DFT results

Compound, Space group, System, Functional, Remark, Computed band gap [eV], experiment
B2NSb, "C2/m, monoclinic", -, vdW-DF-cx, -, 0.00, -
Ag3Br2I, "I4/mmm, tetragonal", -, HSE06@PBE, -, 1.61, -
wurtzite indium phosphide, -, -, PBE, -, 0.49, "InP (P63mc): band gap = 1.42 eV (nanostructure, 300 K, photoluminescence)"
beta-InSe, P63/mmc, at 2 GPa, GW (G0W0 from PBEsol), -, 1.07, "InSe (P63/mmc) at ambient pressure: band gap = 1.27 eV (300 K, optical absorption)"
Ge3Si3N8, "Imm2, orthorhombic", under biaxial strain of +2.25% in the (100) plane, HSE06@PBE, -, 3.34, -
GaAl3P3As, "R3m, rhombohedral", "ε = +2.4% along [0001], all other strain components zero", PBEsol, -, 1.14, -
Ru4GeSi3, "R3, rhombohedral", -1.5% [0001] uniaxial strain, GW (G0W0 from PBE), "doubtful: the step to a band edge, which was taken from another method's bands, may not hold here", 0.28, -
SiO2, P6222, -2% biaxial strain in the (0001) plane, PW91, -, 5.62, unstrained SiO2 (phase not stated): band gap = 9.0 eV (indirect)
SnSiC2, P-4m2, -, GW (G0W0 from PBE), -, 1.68, -
aluminum scandium oxide (AlScO3), "P3m1, trigonal", under 4.5 GPa, B3LYP, -, 6.06, -
magnesium zinc aluminum oxide (MgZnAl4O8), "F-43m, cubic", "(001) in-plane biaxial strain of +3.6%, no out-of-plane cell relaxation", PBE, -, 3.73, -
PtAuSn2, P-3m1, -, BLYP, -, 0.00, -